Relaxed structures from a DFT study of ZnO (P63mc) with Mo on 2.78% of the Zn sites (1.2×10²¹ cm⁻³); periodic array of neutral dopants, at the undoped r2SCAN lattice

They can include metastable forms, forms that only their symmetry keeps from distorting, and reference structures, such as a clean host or a free molecule. Many lattices were held, and may come from another functional.

A doped cell (1 Mo, 36 O and 35 Zn atoms, net moment 2.1 μB), relaxed in r2SCAN on the undoped crystal's lattice:
72
Lattice="9.7064 0 0 4.8532 8.406 0 0 0 10.4233" pbc="T T T"
Zn 6.403 1.926 0.04
Zn 9.767 1.926 0.04
Zn 4.867 4.587 0.04
Zn 11.304 4.588 0.04
Zn 8.086 4.671 0.003
Zn 6.549 7.502 0.04
Zn 9.622 7.502 0.04
O 12.942 7.472 1.736
O 3.235 1.869 1.948
O 6.479 1.859 1.988
O 9.697 1.859 1.988
O 4.85 4.681 1.988
O 8.088 4.67 1.968
O 11.327 4.682 1.988
O 6.459 7.469 1.988
O 9.718 7.47 1.988
Zn 1.629 0.942 2.613
Zn 4.84 0.942 2.613
Zn 8.088 0.928 2.625
Zn 3.235 3.722 2.613
Zn 6.479 3.74 2.617
Zn 9.697 3.742 2.617
Zn 4.848 6.541 2.625
Zn 8.089 6.529 2.617
Zn 11.33 6.542 2.625
O 1.623 0.938 4.578
O 4.847 0.938 4.578
O 8.089 0.896 4.598
O 3.235 3.73 4.578
O 6.472 3.737 4.582
O 9.705 3.737 4.581
O 8.089 6.536 4.582
O 4.821 6.557 4.597
O 11.357 6.557 4.598
Zn 3.235 1.868 5.213
Zn 6.462 1.869 5.184
Zn 9.715 1.869 5.184
Zn 4.849 4.662 5.185
Zn 8.089 4.67 5.203
Zn 11.328 4.662 5.184
Zn 6.476 7.479 5.185
Zn 9.701 7.479 5.184
Zn 12.942 7.472 5.315
O 3.234 1.869 7.19
O 6.453 1.874 7.173
O 9.722 1.876 7.173
O 4.85 4.652 7.173
O 8.087 4.671 7.181
O 11.325 4.653 7.173
O 6.485 7.484 7.173
O 9.692 7.485 7.173
O 12.942 7.472 7.435
Zn 8.088 1.024 7.718
Zn 4.932 6.492 7.717
Zn 11.246 6.494 7.718
Zn 1.624 0.94 7.8
Zn 4.845 0.939 7.801
Zn 3.234 3.728 7.8
Zn 6.475 3.739 7.79
Zn 9.699 3.74 7.79
Zn 8.089 6.533 7.79
O 1.599 0.927 9.786
O 4.864 0.928 9.787
O 8.085 0.961 9.804
O 6.477 3.741 9.773
O 9.696 3.742 9.773
O 3.232 3.756 9.786
O 4.875 6.526 9.804
O 8.087 6.53 9.773
O 11.299 6.528 9.804
Mo 12.94 7.473 10.146
Zn 3.232 1.87 10.401
